Computed values

## C30H18 (P21/c), at 6 GPa
r²SCAN+rVV10 results
theoretical band gap: 2.21 eV

## Sn2ZrPbO6 (P4mm), at 7.5 GPa
SCAN results
hole mass (harmonic mean over directions): 0.706 m_e

## Sc4Ir3 (R-3m), +0.5% uniaxial strain along [11-20]
DFT (PBEsol) results
volume: 18.2 Å³/atom

## Ir3Co (I4/mmm), -2% uniaxial strain along [001]
DFT (PBEsol) results
net magnetic moment: 0.32 μB/atom

## SnReTe4 (P2/m)
rev-vdW-DF2 results
volume: 28.1 Å³/atom

## FePt3 (I4/mmm)
BEEF-vdW results
remark: not the ground state
volume: 15.2 Å³/atom
expt.: FePt3 (Pm-3m): volume = 14.42 Å³/atom (diffraction)

## Hf2NbSnS8 (P2/m), -2% uniaxial strain along [001]
HSE06+D3(BJ) results
density of states within about 0.4 eV of the Fermi level: 0.183 states/eV per atom
energy relative to the unstrained cell: 3.452 meV/atom
uniaxial stress, positive in tension: -2.845 GPa

## Lu3Pb7 (Cmmm)
r2SCAN meta-GGA results
volume: 27.6 Å³/atom